{"formula": "monoclinic C5N5S3Cl", "sg": "P2_1/c", "xc": "r2SCAN+rVV10", "V/N [Å³ per atom]": 15.9, "expt.": "volume = 16.60 Å³/atom (293 K, diffraction)"}
{"formula": "Mn2Pd3Pt3", "sg": "Pmmm", "xc": "r2SCAN", "V/N [Å³ per atom]": 14.9}
{"formula": "tetragonal MoCrGaO6", "sg": "P4_2nm", "xc": "r2SCAN+U", "V/N [Å³ per atom]": 10.3}
{"formula": "SrCu2Se2", "sg": "Pnma", "xc": "r2SCAN", "V/N [Å³ per atom]": 20.4}
{"formula": "monoclinic Pu2UF8", "sg": "C2/m", "xc": "r2SCAN+U", "V/N [Å³ per atom]": 18.2}
{"formula": "cubic AlMg6S8", "sg": "Fm-3m", "xc": "r2SCAN", "V/N [Å³ per atom]": 18.4}
{"formula": "orthorhombic C2H2ClN3", "sg": "Pca2_1", "xc": "r2SCAN+rVV10", "V/N [Å³ per atom]": 11.7, "expt.": "volume = 12.58 Å³/atom (296 K, diffraction)"}
{"formula": "rhombohedral Pa3NaRb3Se8", "sg": "R-3m", "xc": "r2SCAN+rVV10", "V/N [Å³ per atom]": 33.0}